First-principles data

When rhombohedral PdCo₃GeSi₃ (space group R3, No. 146) (at 20 gigapascals) is calculated with PET-OMAD-S (machine-learned potential), the volume per atom is 10.8 Å3/atom. When cubic Ca₃ZnO (space group Pm3̄m, No. 221) (-1% equibiaxial strain in (110)) is calculated with HISS, the volume per atom is 22.3 Å3/atom. When tetragonal Cd₆LaSc (space group P4/mmm, No. 123) is calculated with PET-OMAD-S (machine-learned potential), the volume per atom is 22.5 Å3/atom. When orthorhombic barium silicide is calculated with r2SCAN meta-GGA, the volume per atom is 29.5 Å3/atom. In the lab, BaSi2 (Pnma) shows a volume of 29.03 Å³/atom (diffraction). We ran SevenNet-l3i5 (machine-learned potential) on hexagonal LaAuSn (space group P6₃mc, No. 186) and found that its volume per atom is 26.6 Å3/atom. We ran HSE06 hybrid DFT on tetragonal MgSc₂GeN₄ (space group I4̄2m, No. 121) (uniaxially strained by -1.5% along [100]) and found that its volume per atom is 13.1 Å3/atom. We ran DFT (PBEsol) on monoclinic Sn₂C₇Si (space group Cm, No. 8) and found that its volume per atom is 10.1 Å3/atom. We ran DFT (PBEsol) on tetragonal LaAu₂ZnGe (space group P4/nmm, No. 129) and found that its volume per atom is 20.2 Å3/atom. We ran WC on orthorhombic ordered Mg₀.₂₅Cd₀.₅Zn₀.₂₅Te (space group Pmm2, No. 25) and found that its volume per atom is 32.2 Å3/atom. We ran r2SCAN meta-GGA on hexagonal CaPdO₃ (space group P6₃/mmc, No. 194) and found that its volume per atom is 12.6 Å3/atom. We ran CHGNet 0.3.0 (machine-learned potential) on tetragonal ordered Co₃Al₀.₅Ga₀.₅ (space group P4/mmm, No. 123) (remark: doubtful: it relaxed to a cell whose proportions differ from the given one's by over 8%) and found that its volume per atom is 11.4 Å3/atom. When triclinic CoNiAl₁₂ (space group P1̄, No. 2) (uniaxially strained by +1.2% along [001]) is calculated with DFT (PBEsol), the volume per atom is 15.2 Å3/atom. When Bi2AsS2 (space group C2/m) is calculated with LAK, the volume per atom is 28.7 Å3/atom. We ran SCAN+rVV10 on tetragonal Nb₈Re (space group I4/mmm, No. 139) and found that its volume per atom is 17.3 Å3/atom. When rhombohedral Sr₂AgO₂I (space group R3̄m, No. 166) is calculated with r2SCAN meta-GGA, the volume per atom is 25.0 Å3/atom. We ran DFT (PBEsol) on tetragonal HfZnPd₆ (space group P4/mmm, No. 123) and found that its volume per atom is 14.9 Å3/atom. When tetragonal Fe₅Co₄Pt (space group P4/mmm, No. 123) is calculated with DFT (PBEsol), the volume per atom is 11.4 Å3/atom. When LiLa2RuO6 (space group P21/c) (+2.4% biaxial strain in the (001) plane) is calculated with SevenNet-l3i5 (machine-learned potential), the volume per atom is 13.1 Å3/atom. When unstrained LiLa2RuO6 (P21/c) is measured, the volume is 12.20 Å³/atom (diffraction). We ran HISS on trigonal Ba₂Li₆In (space group P3̄m1, No. 164) and found that its volume per atom is 29.5 Å3/atom. When cubic MgBe₃Se₄ (space group P4̄3m, No. 215) is calculated with B1WC, the volume per atom is 18.9 Å3/atom. We ran DFT (PBEsol) on monoclinic V₂Cr₂C₃ (space group C2/m, No. 12) (+1% equibiaxial strain in (001)) and found that its volume per atom is 9.7 Å3/atom. When S (space group P21/c) is calculated with PET-OMAD-S+D3(BJ) (machine-learned potential), the volume per atom is 22.0 Å3/atom. When S (Fddd) is measured, the volume is 26.15 Å³/atom (293 K, diffraction). When monoclinic ordered KInS₁.₅Te₀.₅ (space group C2, No. 5) is calculated with r2SCAN meta-GGA, the volume per atom is 32.0 Å3/atom. When CIN (space group Pmmn) is calculated with r²SCAN+D3(BJ)-ATM, the volume per atom is 26.7 Å3/atom.